Calculated properties

* O4TaV in Cmmm, biaxially strained by +0.8% in the (001) plane: MACE-MPA-0 (machine-learned potential) energy relative to the unstrained structure 1.308 meV per atom, average in-plane stress (tensile positive) 2.231 GPa
* Cl4LiN4Zr4 in R-3m, biaxially strained by -1.5% in the (0001) plane: PBE+D3(BJ) ε⊥ (normal to the (0001) plane) 1.047 %
* BiNa6Sb in P-6m2: r2SCAN volume 29.9 Å³ per atom
* As2Cd3I2Mn in P3m1, +2% [1-100] uniaxial strain: PBE (remark: doubtful) near-Fermi-level density of states (DOS, window half-width ≈ 0.2 eV) 0.102 states/eV per atom, spin polarisation of the electronic states near the Fermi level -42.88 %
* ordered Ge1.5Si1.5N4 in P-6, biaxially strained by +2.4% in the (11-20) plane: PET-OMat-S (machine-learned potential) volume 12.0 Å³ per atom
* NaMnAs in P4/nmm: PBEsol volume 19.0 Å³ per atom; vs measured: volume = 20.87 Å³/atom (diffraction)
* C2SiZr in Cm, under 6 GPa: PBE maximum first-shell bond length around silicon 2.009 angstrom, change in cell volume -3.104 %
* zinc-blende ZnS, biaxially strained by -0.5% in the (001) plane: HSE06@PBE theoretical minimum direct energy gap 3.418 eV; vs measured: unstrained ZnS (sphalerite, F-43m): band gap = 3.67 eV
* NbRh in Pmma: SevenNet-l3i5 (machine-learned potential) volume 16.2 Å³ per atom; vs measured: volume = 15.25 Å³/atom (diffraction)
* MgSiN2 (magnesium silicon nitride) in P3m1, biaxially strained by +1% in the (0001) plane: SevenNet-l3i5 (machine-learned potential) volume 11.4 Å³ per atom
* AuInSe2 in P3m1: MACE-MPA-0 (machine-learned potential) lowest ω_opt(Γ) (< 0 if imaginary) 23.74 cm^-1
* AlGeHSr in P3m1: SCAN volume 19.4 Å³ per atom
* CdF4Sr in P4/mmm: PBEsol E_form -3.04 eV per atom
* AlFeLa2O6 in R-3, biaxially strained by +1.5% in the (0001) plane: PBEsol (remark: doubtful) theoretical energy gap 0.00 eV
* AlAsInP in P3m1, +4.5% [11-20] uniaxial strain: PBE lowest ω_opt(Γ) (< 0 if imaginary) 66.75 cm^-1
* AlB5N6 in Amm2: rev-vdW-DF2 maximum first-shell bond length around nitrogen 1.539 angstrom
* Cu5NiSn2 in Pmm2, +2.4% [001] uniaxial strain: r2SCAN maximum first-shell bond length around copper 3.067 angstrom, mean transverse normal strain -0.759 %
* As2Mg4O9 in P-3c1, biaxially strained by -2.4% in the (0001) plane: PBE ε⊥ (normal to the (0001) plane) 1.112 %
* BaCuS4Sn in I4mm: SevenNet-l3i5 (machine-learned potential) (remark: without LO-TO splitting) highest phonon wavenumber at q = 0 (without LO–TO splitting) 286 cm^-1
* HfO6Pb2Ti in P4mm: revPBE (remark: doubtful: it includes the strain energy of another functional's geometry) E_form -2.25 eV per atom
* GeO7Zn6 in C2/m: PBE volume 10.7 Å³ per atom
* O3-lithium cobalt oxide, ε = +1.5% along [0001], all other strain components zero: PBE theoretical minimum direct energy gap 1.048 eV
* BiHf2NaO6 in Fm-3m: SevenNet-l3i5 (machine-learned potential) lowest ω_opt(Γ) (< 0 if imaginary) -266.8 cm^-1
* SnSi7 in P-43m, +0.5% biaxial strain in the (001) plane: PBE0 theoretical minimum direct energy gap 1.510 eV
* AgCuIn4 in I422: r2SCAN (remark: doubtful: it includes the strain energy of another functional's geometry) E_form 0.00 eV per atom
* NiO (nickel oxide), 2D sheet, +2.4% in-plane uniaxial strain perpendicular to the shortest lattice vector: WC magnetic moment 0.54 Bohr magnetons per atom
* Sn (tin) in R-3: SCAN near-Fermi-level density of states (DOS, window half-width ≈ 0.2 eV) 0.225 states/eV per atom
* FeNi3Si8 in Cmmm: rev-vdW-DF2 (remark: doubtful: it includes the strain energy of another functional's geometry) E_form -0.38 eV per atom
* Ge3Si in R3m, -2.25% biaxial strain in the (0001) plane, other dimensions held: Tersoff (force field) energy relative to the unstrained structure 15.16 meV per atom, average in-plane stress (tensile positive) -5.160 GPa
* AlBi2FeO6 in R3, +1.5% [0001] uniaxial strain: PBEsol (remark: not the ground state) a-axis length 5.462 angstrom, lattice constant c 13.76 angstrom, crystal density 8.362 g/cm^3, mean nearest-neighbour (NN) spacing 1.993 angstrom, shortest O nearest-neighbour distance 1.884 angstrom, maximum first-shell bond length around oxygen 1.982 angstrom
* NaLiO in F-43m: PBE theoretical energy gap 2.96 eV
* WSeTe, sheet, +3% biaxial strain in its plane: PBE (remark: doubtful) conduction band minimum below the vacuum level 3.64 eV